When monoclinic InGa5Te3Se3 in No. 8 is calculated with HSE06+D3, the a-axis lattice constant is 17.39 Å, the length of lattice vector b is 3.965 Å, the unit-cell parameter c is 10.42 Å, the mass density is 5.178 g/cm³, the average nearest-neighbor distance is 2.519 Å and the interaxial angle β in the conventional cell is 104.7 deg.
When the point defect Zn_Pd (site 2 of 5) in tetragonal NbPd12Al3 in No. 123 (8.33% Zn doping) is calculated with r2SCAN, the a-axis lattice constant is 3.946 Å, the unit-cell parameter c is 14.99 Å, the ⟨d_NN⟩ (dopant site, 12-fold coordination) is 2.670 Å and the volume change per atom is -1.079 %.
We ran r2SCAN on I substituting for Te in Sc2TeSe in R3m (7.69% I) and found that its a-axis lattice constant is 3.898 Å, its unit-cell parameter c is 20.72 Å, its ⟨d_NN⟩ (dopant site, 6-fold coordination) is 3.054 Å and its volume change per atom is 0.185 %.
Measurements on CaTi2O4 (Cmcm) find a = 3.136, b = 9.727, c = 9.976 Å (diffraction, on the paper's own axes). When CaTi2O4 in Cmcm is calculated with r2SCAN, the a-axis lattice constant is 3.071 Å, the length of lattice vector b is 9.703 Å and the unit-cell parameter c is 10.03 Å.
We ran r2SCAN on the point defect Tl_Pb in hexagonal CsPbCO3F in No. 187 (1/6 substitution) and found that its a-axis lattice constant is 5.408 Å, its unit-cell parameter c is 4.972 Å and its volume change per atom is -0.496 %.
We ran r2SCAN on the point defect In_Ga (site 2 of 2) in tetragonal ordered Ga0.625Al0.375As in No. 115 (1/20 substitution) and found that its a-axis lattice constant is 8.041 Å, its unit-cell parameter c is 5.683 Å, its ⟨d_NN⟩ (dopant site, 4-fold coordination) is 2.598 Å and its volume change per atom is 0.713 %.
We ran r2SCAN on Mn substituting for Ag in LiAgSO4 in I-4 (1 in 5) and found that its a-axis lattice constant is 5.057 Å, its unit-cell parameter c is 7.523 Å, its ⟨d_NN⟩ (dopant site, 4-fold coordination) is 2.124 Å and its volume change per atom is -0.496 %.
When trigonal Ru4IrNi2 in No. 156 is calculated with PBEsol, the a-axis lattice constant is 2.667 Å and the unit-cell parameter c is 28.95 Å.
We ran PBEsol on the point defect Mn_V (6-fold site) in monoclinic Ti2V3C4 in No. 12 (1/9 substitution) and found that its a-axis lattice constant is 9.708 Å, its length of lattice vector b is 2.934 Å, its unit-cell parameter c is 7.216 Å, its ⟨d_NN⟩ (dopant site, 6-fold coordination) is 2.072 Å and its volume change per atom is -0.376 %.
When tetragonal Mo6CoPt in No. 123 is calculated with r2SCAN, the a-axis lattice constant is 3.916 Å and the unit-cell parameter c is 7.724 Å.
We ran r2SCAN on vanadium at the Cr position (site 2 of 2) in rhombohedral chromium aluminum carbide (Cr2AlC) in No. 160 (1/14 substitution) and found that its a-axis lattice constant is 2.826 Å, its unit-cell parameter c is 19.05 Å, its ⟨d_NN⟩ (dopant site, 3-fold coordination) is 1.984 Å and its volume change per atom is 0.598 %.
We ran PBEsol on the point defect Mn_Pt (site 1 of 3) in orthorhombic Sr2Pt4Zn3Ga in No. 21 (1/12 substitution) and found that its a-axis lattice constant is 5.884 Å, its length of lattice vector b is 6.188 Å, its unit-cell parameter c is 10.52 Å, its ⟨d_NN⟩ (dopant site, 4-fold coordination) is 2.582 Å and its volume change per atom is 0.527 %.